Simulation summary

crystal; symmetry; case; theory; remark; result; measured
BaMn2Bi2; I4/mmm; -; DFT (PBEsol); -; volume per atom 27.3 Å^3/atom; -
MgTe (magnesium telluride); #216; -3.6% uniaxial strain parallel to [001]; WC; -; theoretical E_gap 2.23 eV; unstrained MgTe (F-43m): band gap 3.6 eV
beta-molybdenum digermanide; -; -3.6% uniaxial strain parallel to [100]; PET-MAD-S 1.6 (machine-learned potential); -; "ΔE vs. the undeformed cell 16.75 meV atom⁻¹; stress along the uniaxial loading direction (positive for tension) -9.964 GPa"; -
tetragonal lead titanate; #99; +2% uniaxial strain parallel to [100]; DFT (PBEsol); doubtful; "κ_l,avg (300 K) 3.884 W m-1 K-1; lattice thermal conductivity in the c direction at room temperature 2.488 W m-1 K-1; isotropic average of the lattice thermal conductivity tensor at room temperature in the absence of isotopic disorder 3.892 W m-1 K-1"; unstrained PbTiO3 (P4mm): thermal conductivity 2 W/(m K) (single crystal)
orthorhombic copper germanide; -; ε_biax = +1.5% in the (001) plane, all other strains zero; DFT (PBEsol); -; "electronic density of states near the Fermi level (within about 0.2 eV) 0.277 states/eV per atom; ΔE vs. the undeformed cell 5.254 meV atom⁻¹; mean biaxial stress (tension positive) 4.461 GPa"; -
Al2PSb; #26; under uniaxial strain of +2.4% in the [001] direction, other dimensions fixed; DFT-LDA; -; "ΔE vs. the undeformed cell 5.980 meV atom⁻¹; stress along the uniaxial loading direction (positive for tension) 3.288 GPa"; -
Mg6AgZn; #139; -; BLYP; -; theoretical E_gap 0.00 eV; -
Mo2GaC MAX phase; -; -1% uniaxial strain parallel to [1-100]; HSE06 hybrid DFT; without LO-TO splitting; highest-frequency Γ mode without LO–TO splitting 655 1/cm; -
Nb2Mo4IrPt; Pmmm; -; DFT (PBEsol); -; Debye temperature Θ_D from the average sound velocity 372.5 K; -
BiSe2 (bismuth diselenide); #72; -; r2SCAN meta-GGA; -; volume per atom 28.2 Å^3/atom; -
MgSn2; #12; -; r2SCAN+D3(BJ)-ATM; -; "electronic density of states near the Fermi level (within about 0.2 eV) 0.487 states/eV per atom; mean Fermi speed 11.33 10⁵ m/s"; -
BaAuZn2Ga; #107; -; MACE-MPA-0 (machine-learned potential); -; bulk elastic modulus 45 GPa; -
RuO2 (ruthenium dioxide); #136; ε_biax = -2.25% in the (001) plane, all other strains zero; DFT (PBEsol); -; "electronic density of states near the Fermi level (within about 0.2 eV) 0.536 states/eV per atom; ΔE vs. the undeformed cell 20.23 meV atom⁻¹; mean biaxial stress (tension positive) -14.74 GPa"; -
ZnMoO4 (zinc molybdate); #88; under 8 GPa pressure; PET-OMat-S (machine-learned potential); -; lowest q = 0 optical phonon frequency ν_opt (minus sign if imaginary) -89.27 1/cm; -
Sr2AuP; #160; -; PBEsol0; -; theoretical E_gap 1.50 eV; -
Tl2ZnF4; I4/mmm; -; HSE06 hybrid DFT; -; theoretical E_gap 4.90 eV; -